Simulation summary

At the r²SCAN level, Cd4Hg2STe5 (P3m1) shows an atomic volume of 34 A^3/atom.
At the PET-MAD-S 1.6 (machine-learned potential) level, Bi2GeO5 (Cmc2_1) (under biaxial strain of +1% in the (001) plane) shows an atomic volume of 15 A^3/atom. Experimentally, unstrained Bi2GeO5 (Cmc21) has a volume of 14.46 Å³/atom (diffraction).